How well do first-principles methods describe C5H7N5O6 (P-1)?

Volume: calculated: r2SCAN+rVV10 8.69 Å³/atom | lab: 9.41 Å³/atom (294 K, diffraction)